DFT results

Calculations on Mn6SnGeC2 (P4/mmm) with DFT-PBE yield an a-axis lattice constant of 3.839 Å, a lattice parameter c of 7.684 Å, a density ρ of 7.990 g cm⁻³ and a mean nearest-neighbour distance of 2.073 Å.

With DFT-PBE, we obtain for BiNbLi2O6 (R-3, no. 148) an a-axis lattice constant of 5.267 Å, a lattice parameter c of 14.48 Å, a density ρ of 5.896 g cm⁻³, a mean nearest-neighbour distance of 1.985 Å, a d_min(O–first shell) of 1.964 Å and a distance from O to its farthest first-shell neighbor of 2.141 Å.

Calculations on Fe9TbLi2 (R-3m, no. 166) with DFT-PBE yield an a-axis lattice constant of 4.898 Å and a lattice parameter c of 23.49 Å.

With PBE+U, we obtain for VNbCd2O7 (Ima2, no. 46) an a-axis lattice constant of 7.147 Å, a b of 10.42 Å and a lattice parameter c of 7.490 Å.

Calculations on ordered K0.5Na0.5GaTe2 (I422, no. 97) (uniaxially strained by -1% along [110]) with DFT-PBEsol yield an a-axis lattice constant of 8.254 Å, a lattice parameter c of 6.846 Å, a density ρ of 5.069 g cm⁻³, a mean nearest-neighbour distance of 2.844 Å, a d_min(Ga–first shell) of 2.649 Å and a distance from Ga to its farthest first-shell neighbor of 2.654 Å.

Calculations on ordered Sn0.25Ge0.5Si0.25O2 (C2, no. 5) with DFT-PBEsol yield an a-axis lattice constant of 7.049 Å, a b of 7.016 Å, a lattice parameter c of 7.419 Å, a density ρ of 3.802 g cm⁻³, a mean nearest-neighbour distance of 1.719 Å and an angle between the a and c axes of the conventional cell of 90.04 degrees.

Calculations on NiLuSi3 (Cmmm, no. 65) with DFT-PBE yield an a-axis lattice constant of 3.887 Å, a b of 20.92 Å and a lattice parameter c of 3.903 Å.

Calculations on Ti2CS2 (I4/mmm, no. 139) with r²SCAN+rVV10 yield an a-axis lattice constant of 4.050 Å, a lattice parameter c of 10.80 Å, a density ρ of 3.223 g cm⁻³ and a mean nearest-neighbour distance of 2.231 Å.

Calculations on YLuCl6 (C2) (+0.5% uniaxial strain along [100]) with PBE+D3(BJ) yield an a-axis lattice constant of 6.803 Å, a b of 11.65 Å, a lattice parameter c of 6.378 Å, a density ρ of 3.348 g cm⁻³, a mean nearest-neighbour distance of 2.601 Å and a d_min(Cl–first shell) of 2.595 Å.

Calculations on GeBiSb3Te7 (P3m1) (-4.5% biaxial strain in the (11-20) plane) with rev-vdW-DF2 yield an a-axis lattice constant of 4.214 Å, a lattice parameter c of 22.69 Å, a density ρ of 7.078 g cm⁻³, a mean nearest-neighbour distance of 2.953 Å, a d_min(Bi–first shell) of 3.004 Å and a distance from Bi to its farthest first-shell neighbor of 3.241 Å.

Calculations on TiWSi2 (Pmc21, no. 26) (uniaxially strained by -2% along [001]) with DFT-PBEsol yield an a-axis lattice constant of 3.968 Å, a b of 4.828 Å, a lattice parameter c of 5.872 Å, a density ρ of 8.499 g cm⁻³, a mean nearest-neighbour distance of 2.496 Å and a d_min(W–first shell) of 2.507 Å.

With DFT-PBE, we obtain for Ga4NiTm (Cmcm, no. 63) an a-axis lattice constant of 4.083 Å, a b of 15.14 Å and a lattice parameter c of 6.591 Å.

With DFT-r2SCAN, we obtain for SiO2 (P6222) (-1% biaxial strain in the (11-20) plane) an a-axis lattice constant of 5.038 Å, a lattice parameter c of 5.489 Å, a density ρ of 2.457 g cm⁻³, a mean nearest-neighbour distance of 1.605 Å, a d_min(Si–first shell) of 1.604 Å and a distance from Si to its farthest first-shell neighbor of 1.607 Å. In the lab, unstrained SiO2 (β-quartz, P6222) shows a = 5.01, c = 5.47 Å and a density of 2.533 g/cm³.

With DFT-PBEsol, we obtain for pyrochlore bismuth stannate (under 3 GPa pressure) an a-axis lattice constant of 10.57 Å, a density ρ of 8.637 g cm⁻³, a mean nearest-neighbour distance of 2.124 Å, a d_min(O–first shell) of 2.063 Å, a distance from O to its farthest first-shell neighbor of 2.288 Å and a volume strain ε_V of -1.701 %.

Calculations on ordered Ge0.5Si0.5O2 (C2, no. 5) with DFT-PBE yield an a-axis lattice constant of 5.045 Å, a b of 8.993 Å, a lattice parameter c of 8.533 Å, a density ρ of 2.827 g cm⁻³, a mean nearest-neighbour distance of 1.657 Å and an angle between the a and c axes of the conventional cell of 91.33 degrees.

Calculations on CrPdO2 (C2/m, no. 12) (uniaxially strained by -3% along [010]) with DFT-PBE yield an a-axis lattice constant of 5.045 Å, a b of 2.887 Å, a lattice parameter c of 6.363 Å, a density ρ of 7.063 g cm⁻³, a mean nearest-neighbour distance of 1.982 Å and a d_min(Cr–first shell) of 1.967 Å.

With PBE+D3(BJ), we obtain for LaZrBr2 (R3m) (+1% biaxial strain in the (0001) plane) an a-axis lattice constant of 3.725 Å, a lattice parameter c of 29.19 Å, a density ρ of 5.536 g cm⁻³, a mean nearest-neighbour distance of 2.916 Å, a d_min(Zr–first shell) of 2.791 Å and a distance from Zr to its farthest first-shell neighbor of 2.791 Å.

Calculations on SrLi4 (P63/mmc, no. 194) (uniaxially strained by +2.4% along [0001]) with DFT-PBE yield an a-axis lattice constant of 10.48 Å, a lattice parameter c of 8.716 Å, a density ρ of 1.385 g cm⁻³, a mean nearest-neighbour distance of 3.080 Å, a d_min(Sr–first shell) of 3.657 Å and a distance from Sr to its farthest first-shell neighbor of 4.482 Å.

Calculations on HfVO4 (P21) (spins ferromagnetic) with DFT-PBEsol yield an a-axis lattice constant of 4.873 Å, a b of 5.013 Å, a lattice parameter c of 5.028 Å, a density ρ of 8.044 g cm⁻³, a mean nearest-neighbour distance of 1.975 Å and an angle between the a and c axes of the conventional cell of 99.48 degrees.

With DFT-PBEsol, we obtain for Ni3PtFe8 (P-3m1, no. 164) (uniaxially strained by +0.75% along [0001]) an a-axis lattice constant of 2.539 Å, a lattice parameter c of 25.01 Å, a density ρ of 9.728 g cm⁻³, a mean nearest-neighbour distance of 2.500 Å, a d_min(Fe–first shell) of 2.487 Å and a distance from Fe to its farthest first-shell neighbor of 2.690 Å.

With DFT-PBE, we obtain for ordered Ta0.2Nb0.8N (R-3m, no. 166) an a-axis lattice constant of 3.131 Å, a lattice parameter c of 38.13 Å, a density ρ of 9.579 g cm⁻³, a mean nearest-neighbour distance of 2.201 Å, a d_min(Ta–first shell) of 2.186 Å and a distance from Ta to its farthest first-shell neighbor of 2.186 Å.

Calculations on cubic SrF2 (Fm-3m) with DFT-PBEsol yield an a-axis lattice constant of 5.758 Å, a density ρ of 4.371 g cm⁻³ and a mean nearest-neighbour distance of 2.493 Å. As measured, it has a = 5.8 Å and a density of 4.24 g/cm³ (theoretical full density).

Calculations on ordered Si0.5Ge0.5 (P3m1, no. 156) with DFT-PBEsol yield an a-axis lattice constant of 3.920 Å, a lattice parameter c of 12.88 Å, a density ρ of 3.904 g cm⁻³, a mean nearest-neighbour distance of 2.398 Å and a min. NN distance for Si of 2.383 Å.

Calculations on LiCoPbO4 (Imma) with PBE+U yield an a-axis lattice constant of 5.890 Å, a b of 6.626 Å and a lattice parameter c of 8.644 Å.